First-principles data

We ran PET-OMat-S (machine-learned potential) on Fe₂CuAlC in P4/mmm, #123 and found that its shear modulus (Hill average) is 85.45 GPa, its Young's modulus (Hill average) is 223.0 GPa, its elastic constant C11 is 392.4 GPa, its elastic constant C12 is 115.2 GPa, its elastic constant C13 is 90.32 GPa and its elastic constant C33 is 343.6 GPa.
When PtPdNiSi₃ in Pm, #6 is calculated with r2SCAN, the lattice constant a is 4.895 Å, the lattice constant b is 3.300 Å, the lattice constant c is 9.966 Å, the density is 9.168 g/cm³, the mean distance to the nearest neighbour is 2.384 Å and the β of the conventional cell is 90.05 °.
We ran HSE06 on MgAlB4 in P6/mmm and found that its density of states within about 0.2 eV of the Fermi level is 0.078 states/eV per atom.
We ran PET-OMat-S (machine-learned potential) on InPSTe2 in Imm2 (at 0.5 GPa) and found that its volume is 27.6 Å³/atom.
When La2WO6 in C2/m is calculated with PBEsol (remark: doubtful), the hole mass (harmonic mean over directions) is 2.354 m_e.
When K₂Au in P6/mmm, #191 is calculated with PET-OMAD-S (machine-learned potential), the formation energy is 0.05 eV/atom.
We ran DD-r²SCANH on Bi2OS2 in P4/nmm (at 8 GPa) and found that its theoretical smallest direct gap is 1.097 eV. In the lab, Bi2OS2 (P4/nmm) shows an optical gap of 0.99 eV (from a Tauc plot that assumes a direct transition, at an unstated temperature, by diffuse reflectance, on a powder).
When Pd₃In in Pm3̄m, #221 (ε_biax = +3.6% in the (110) plane, all other strains zero) is calculated with PBEsol, the density of states within about 0.2 eV of the Fermi level is 0.875 states/eV per atom, the mean Fermi velocity is 3.316 10⁵ m/s, the energy relative to the unstrained cell is 41.72 meV/atom and the mean in-plane stress, positive in tension is 11.04 GPa.
When C₁₄H₁₄Cl₂N₂OZn in P1̄, #2 is calculated with r²SCAN+D3(BJ) (remark: doubtful), the hole mass (harmonic mean over directions) is 1.995 m_e.
When BiAsTe3 in R3m is calculated with AFQMC, the cohesive energy is 2.658 eV/atom.
When Hg₂Mg₃SSe₄ in R3m, #160 is calculated with r2SCAN, the hole mass (harmonic mean over directions) is 0.243 m_e.
When YSc₄N₅ in R3̄m, #166 (uniaxial [11̄00] strain of -1%) is calculated with r2SCAN, the lattice constant a is 3.223 Å, the lattice constant c is 39.83 Å, the density is 4.682 g/cm³, the mean distance to the nearest neighbour is 2.271 Å, the shortest distance from Sc to its first shell of neighbours is 2.260 Å and the longest distance from Sc to its first shell of neighbours is 2.279 Å.
When ZrCoNiZn in F222, #22 (-1.5% biaxial strain parallel to (110)) is calculated with LDA, the density of states within about 0.2 eV of the Fermi level is 0.685 states/eV per atom and the mean Fermi velocity is 3.272 10⁵ m/s.
When AgPt₃Cu₂Al₃ in Pmm2, #25 is calculated with vdW-DF, the density of states within about 0.2 eV of the Fermi level is 0.408 states/eV per atom.
When Sn₆GeC₅ in P3m1, #156 is calculated with PET-OMat-S (machine-learned potential), the volume is 19.0 Å³/atom.
When Zr₂N₂O in I4/mmm, #139 (+3% biaxial strain parallel to (100)) is calculated with SCAN+rVV10 (remark: doubtful), the electron effective mass is 0.41 m_e.
When Sr₄ZnO₅ in I4/m, #87 is calculated with rigid-ion Morse (force field), the lowest optical phonon at the zone centre (negative if imaginary) is -183.6 cm⁻¹.
When Ta₂HfVC₃ in Cm, #8 is calculated with PBEsol+DMFT, the largest lasting moment of a d shell in the paramagnet is 0.207 μB, the largest instantaneous moment of a d shell is 1.798 μB and the mass enhancement of the quasiparticles is 1.147.
When Ba₂SrCdTe₄ in Imma, #74 (62% unlike-species pairs, Imma ordering) is calculated with PBEsol, the theoretical band gap is 0.80 eV.
When MnNi₅Fe₂ in I4/mmm, #139 (-3% biaxial strain parallel to (001)) is calculated with r2SCAN, the theoretical band gap is 0.00 eV.
When In4GaAs5 in I-4 (on the lattice of In4GaP5) is calculated with HISS, the theoretical smallest direct gap is 1.668 eV. Measurements on In0.8Ga0.2As (alloy, zinc blende, F-43m) find a band gap of 0.56 eV (film, 77 K, photoluminescence).
When Ti6W5Ru in Immm is calculated with MGGAC, the density of states within about 0.4 eV of the Fermi level is 1.233 states/eV per atom.
When Ba₃GeO in Pm3̄m, #221 is calculated with mTASK (remark: doubtful: the gap is so narrow that the bands may be inverted), the hole mass (harmonic mean over directions) is 0.079 m_e.
When InGa₂AlSb₄ in C2, #5 is calculated with HSE06, the median energy of the optical transitions is 3.756 eV.